{"formula": "AlGaAs2", "sg": "Cc", "xc": "DFT-PBEsol", "volume [A^3/atom]": 23.0}
{"formula": "MoSb", "sg": "No. 194", "xc": "DFT (LDA)", "volume [A^3/atom]": 20.6}
{"formula": "beta-Zn2V2O7", "sg": "C2/m", "xc": "PBE+U", "remark": "doubtful", "hole effective mass (harmonic mean over directions) [m_0]": 2.481}
{"formula": "MgCuO2", "sg": "No. 99", "xc": "rev-vdW-DF2", "remark": "without LO-TO splitting", "highest optical phonon frequency at Γ [1/cm]": 703}
{"formula": "SrCr2Nb2O9", "sg": "No. 36", "xc": "PBE+U", "unit-cell parameter a [Å]": 24.20, "unit-cell parameter b [Å]": 5.609, "lattice parameter c [Å]": 5.551}
{"formula": "Ag5SbS4", "sg": "No. 36", "case": "-1% (010) biaxial strain", "xc": "PET-OMAD-S (machine-learned potential)", "volume [A^3/atom]": 19.8, "observed": "unstrained Ag5SbS4 (Cmc21): volume = 20.87 Å³/atom (diffraction)"}
{"formula": "MgCuClBr3", "case": "sheet", "xc": "BLYP", "magnetization M [μB per atom]": 0.14}
{"formula": "2H-SiC", "sg": "P63mc", "xc": "DFT-PBEsol", "volume [A^3/atom]": 10.5, "observed": "volume = 10.34 Å³/atom (diffraction)"}
{"formula": "AgCuIn2", "sg": "No. 99", "xc": "DFT (LDA)", "calculated band-gap energy [eV]": 0.00}
{"formula": "GaN", "sg": "No. 42", "xc": "rev-vdW-DF2", "volume [A^3/atom]": 13.8, "observed": "GaN (P63mc): volume = 11.52 Å³/atom (diffraction)"}
{"formula": "rock-salt BaS", "sg": "No. 225", "xc": "DFT-PBE", "isotropic shear modulus μ (Hill approximation) [GPa]": 24.85, "polycrystalline Young's modulus (Hill) [GPa]": 62.13, "C11 [GPa]": 90.93, "C12 [GPa]": 16.72, "C44 [GPa]": 18.90}
{"formula": "HfS2", "sg": "No. 164", "case": "keeping the PtS2 lattice", "xc": "HSEsol", "calculated band-gap energy [eV]": 0.00, "observed": "unstrained HfS2 (phase not stated): band gap = 1.96 eV (single crystal, 298 K, indirect, E perpendicular to c, optical transmission)"}